1. TiSi2O6 in C2, +0.75% biaxial strain in the (001) plane: DFT (PBE) lattice parameter along the a axis 9.544 angstrom, unit cell dimension b 5.090 angstrom, lattice parameter c 5.751 angstrom, volumetric mass density 2.378 g cm⁻³, mean distance to the closest neighbouring atom 1.653 angstrom, shortest center-to-vertex distance in the Ti coordination polyhedron 1.814 angstrom
2. MgZnO2 in P4mm, -0.75% uniaxial strain along [001]: DFT (PBEsol) (remark: without LO-TO splitting) highest optical phonon frequency at Γ 624 cm⁻¹
3. Ti2CuZnSi4 in P-4m2, +3.6% isotropic strain within the (110) plane: RPBE DOS within ~0.2 eV of EF 0.203 states/eV per atom
4. cubic BaZrO3 in Pm-3m: DFT (PBE) volumetric mass density 6.067 g cm⁻³, mean distance to the closest neighbouring atom 2.290 angstrom, lattice parameter along the a axis 4.230 angstrom, average distance from the Ba site to its 12 nearest neighbors 2.991 angstrom [measured: density = 6.26 g/cm³ (pycnometry), a = 4.192 Å (cubic perovskite, powder, 300 K, X-ray diffraction)]